MACE-MPA-0 (machine-learned potential) gives BaSr3Zn2As2Sb2 (space group Pm) a volume of 33 Å³ per atom.

MACE-MPA-0 (machine-learned potential) gives HfTi4Mn (space group C2/m) (-3.6% biaxial strain in the (001) plane, other dimensions held) (remark: without LO-TO splitting) a highest zone-center phonon frequency of 258 cm⁻¹.

PBEsol+D3 predicts that BaSiF6 (space group Fm-3m) has a formation energy of -3.5 eV per atom. In experiments on BaSiF6 (R-3m), the formation enthalpy is -2894 kJ/mol (298 K).

r²SCAN gives LiInSSe (space group I212121) (+3% uniaxial strain along [100], other dimensions held) a mean distance to the nearest neighbour of 2.516 Å, a shortest distance from Se to its first shell of neighbours of 2.587 Å and a longest distance from Se to its first shell of neighbours of 2.594 Å.

r²SCAN gives RbLi2YCl6 (space group R-3) (+3.6% shear strain between [0001] and [1-100]) a calculated band gap of 5.8 eV.

PBEsol predicts that V4CrMn (space group P4/mmm) (remark: without LO-TO splitting) has a highest zone-center phonon frequency of 334 cm⁻¹.

PET-OMat-S (machine-learned potential) gives AlInGaBAs4 (space group Pm) (at 6 GPa) a lowest optical phonon at the zone centre (negative if imaginary) of 43.97 cm⁻¹.

HISS predicts that AgZn2Ga (space group R3m) has a calculated band gap of 0.0 eV.

r²SCAN gives ZrIr2Pd (space group P4/mmm) (on the lattice of ZrIr2Ni) a mean distance to the nearest neighbour of 2.736 Å and a mean distance from the Pd site to its 12 nearest neighbours of 2.751 Å.

HSE06 predicts that CuAgCdSiSe2Te2 (space group P1) has a volume of 27 Å³ per atom.

SCAN gives W2IrCo (space group I4/mmm) (on the lattice of W2IrRh) a net magnetic moment of 0.1 μB per atom.

PBEsol gives Ga2AlP2Sb (space group I-4m2) a hole mass (harmonic mean over directions) of 0.163 m_e, a shear modulus (Hill average) of 41.08 GPa, a Young's modulus (Hill average) of 103.6 GPa, an elastic constant C11 of 138.5 GPa and an elastic constant C12 of 28.09 GPa.

HSE06 gives TiRuV2N4 (space group P3m1) a density of states within about 0.2 eV of the Fermi level of 0.428 states/eV per atom.

MS-PBEl predicts that Ta6CN2 (space group P-31m) has a density of states within about 0.2 eV of the Fermi level of 0.315 states/eV per atom.

PET-OMAD-S (machine-learned potential) predicts that K2NiF4-type distrontium titanate (+1.5% biaxial strain in the (110) plane) has a lowest optical phonon at the zone centre (negative if imaginary) of 96.79 cm⁻¹, a mean lattice thermal conductivity at 300 K of 4.219 W/(m K), a lattice thermal conductivity across the c axis at 300 K of 4.947 W/(m K), a lattice thermal conductivity along the c axis at 300 K of 2.763 W/(m K) and a mean lattice thermal conductivity at 300 K with a single isotope of each element of 4.229 W/(m K). Experiment gives Sr2TiO4 (I4/mmm) a thermal conductivity of 2.9 W/(m K) (film, 200 nm, along c, 295 K, time-domain thermoreflectance).

r²SCAN predicts that elemental barium-I (+1.5% biaxial strain in the (001) plane) has a density of 3.444 g/cm³, a mean distance to the nearest neighbour of 4.415 Å, a shortest distance from Ba to its first shell of neighbours of 4.415 Å, a longest distance from Ba to its first shell of neighbours of 4.415 Å and a strain normal to the (001) plane of -1.315 %. Measurements on unstrained Ba (Im-3m) find a density of 3.59 g/cm³.